First-principles data

1. CsAu3S2 in P-3m1: WC me* 0.36 mₑ
2. HfNb2CrC4 in R3m: PET-OMat-S (machine-learned potential) elastic constant C44 176.6 GPa, Poisson's ratio (Hill) 0.244, polycrystalline longitudinal elastic wave velocity vl 7.196 km s⁻¹, speed of sound (shear waves, polycrystal) 4.189 km s⁻¹, Debye temperature derived from elastic moduli 621.9 K
3. HfZrSe4 in C2/m: r2SCAN+rVV10 atomic volume 25 Å3/atom
4. Ag3In3SnSb in Pm, +1.2% biaxial strain in the (010) plane: PET-OMAD-S (machine-learned potential) energy relative to the unstrained structure 0.868 meV/atom, ⟨σ∥⟩ (tension positive) 0.493 GPa
5. Fe8CN in Fm-3m: GGA-PBE magnetic moment per atom 1.8 μB per atom
6. Hg3S2Se in P3m1: DFT-LDA ΔEf -0.3 eV/atom
7. NaNbO3 in R3m, uniaxial strain ε = +1.6% along [0001]: GW (G0W0@PBE) calculated direct band gap 5.094 eV [measured: unstrained NaNbO3 (Pbcm): smallest direct gap = 4.45 eV (295 K, spectroscopic ellipsometry)]
8. Cu2SnO4 in Fd-3m: GGA-PBE magnetic moment per atom 0.3 μB per atom